Calculated properties

monoclinic Cr3F12NaTl2 in C2/m; r2SCAN+U; atomic volume: 15.2 Å³/atom
Fe5Al3 in Cmmm; r2SCAN meta-GGA; atomic volume: 12.5 Å³/atom
tetragonal Fe4Mn in I4/m; r2SCAN meta-GGA; atomic volume: 12.4 Å³/atom
trigonal Cl6GaLiPa in P-31c; r2SCAN+rVV10; atomic volume: 27.6 Å³/atom
monoclinic C2H9N4O4P in Cc; r2SCAN+rVV10; atomic volume: 8.8 Å³/atom [expt.: volume = 9.31 Å³/atom (293 K, diffraction)]
triclinic Br2Te2U in P-1; r2SCAN+rVV10; atomic volume: 35.1 Å³/atom
Ce3Pm4YN8 in R-3m; r2SCAN meta-GGA; atomic volume: 16.2 Å³/atom
rhombohedral IrO6Sr3Yb in R-3c; r2SCAN meta-GGA; atomic volume: 14.2 Å³/atom
tetragonal CrRu4V5 in P4/mmm; r2SCAN meta-GGA; atomic volume: 13.2 Å³/atom
trigonal CInNbTa in P-3m1; r2SCAN meta-GGA; atomic volume: 15.7 Å³/atom
tetragonal C4ScTaTi2 in I4/mmm; r2SCAN meta-GGA; atomic volume: 10.9 Å³/atom
monoclinic I8Pb3Rb2 in C2/m; r2SCAN+rVV10; atomic volume: 48.4 Å³/atom